First-principles data

OSc<sub>2</sub>Y<sub>2</sub> [#123] (at 6 GPa) was studied in r²SCAN, where its lattice parameter along the a axis equals 4.911 Å, its c-axis length equals 4.210 Å, its crystal density equals 4.639 g/cm^3, its mean nearest-neighbour distance equals 2.471 Å, its minimum first-shell coordination distance d<sub>min</sub> of O equals 2.105 Å and its maximum first-shell bond length around oxygen equals 2.105 Å. B<sub>2</sub>Fe<sub>3</sub>U [#191] was studied in r²SCAN, where its lattice parameter along the a axis equals 5.071 Å, its c-axis length equals 2.807 Å, its crystal density equals 11.35 g/cm^3, its mean nearest-neighbour distance equals 2.158 Å, its minimum first-shell coordination distance d<sub>min</sub> of B equals 2.028 Å and its maximum first-shell bond length around boron equals 2.028 Å. When it is measured, a = 5.051, c = 2.997 Å (diffraction). SrP [C2/m] was studied in r²SCAN, where its lattice parameter along the a axis equals 15.38 Å, its b-axis length equals 4.484 Å, its c-axis length equals 7.461 Å, its crystal density equals 3.133 g/cm^3, its mean nearest-neighbour distance equals 2.737 Å and its angle between the a and c axes of the conventional cell equals 102.2 deg. GeNb [#71] was studied in r²SCAN, where its lattice parameter along the a axis equals 3.427 Å, its b-axis length equals 5.195 Å, its c-axis length equals 7.925 Å, its crystal density equals 7.794 g/cm^3, its mean nearest-neighbour distance equals 2.580 Å and its minimum first-shell coordination distance d<sub>min</sub> of Ge equals 2.479 Å.